* Mg5ZnO6 (space group P31m): rigid-ion Morse (force field) V/N 12.0 A^3/atom
* TiSn2S6 (space group C2/m, #12): PBE+D3(BJ) V/N 21.3 A^3/atom
* GeSi2O6 (space group C2): r²SCAN V/N 12.9 A^3/atom
* Cr2VO4 (space group Fd-3m): PW91 V/N 10.8 A^3/atom
* Cu3AgI4 (space group P-43m, #215): GFN1-xTB (tight binding) V/N 31.1 A^3/atom
* Ti2Ag (space group I4/mmm): PET-OMAD-S (machine-learned potential) V/N 16.5 A^3/atom
* Ti2SnGeO8 (space group P-1, #2): rigid-ion Morse (force field) V/N 10.5 A^3/atom
* L11 AgSbTe2: revPBE+D3(BJ) V/N 26.9 A^3/atom; vs measured: AgSbTe2 (P4/mmm): volume = 27.91 Å³/atom (293 K, diffraction)